At the r²SCAN level, NaBa₂VO₅ (P2₁/m, monoclinic) shows a formation energy of -2.81 eV atom⁻¹.

At the r²SCAN level, Pb₂PdF₆ (C2/m, monoclinic) shows a formation energy of -2.16 eV atom⁻¹.

At the r2SCAN+D4 level, YBr3 (R-3) shows a formation energy of -2.15 eV atom⁻¹. Experiment gives it a formation enthalpy of -845.6 kJ/mol, or -2.191 eV/atom (298 K, solution calorimetry in 4 N HX).

According to r²SCAN, ReAl₂ (I4/mmm, tetragonal) has a formation energy of -0.30 eV atom⁻¹.

At the r²SCAN level, Y₂O₂(CO₃) (Cm, monoclinic) shows a formation energy of -3.00 eV atom⁻¹.

According to r2SCAN+rVV10, YAgS₂ (I4₁md, tetragonal) has a formation energy of -1.55 eV atom⁻¹.

At the r²SCAN level, Hf4Ni2C (Fd-3m) shows a formation energy of -0.56 eV atom⁻¹.

According to r²SCAN, Ti₄VSn₃ (P-31m, trigonal) has a formation energy of -0.34 eV atom⁻¹.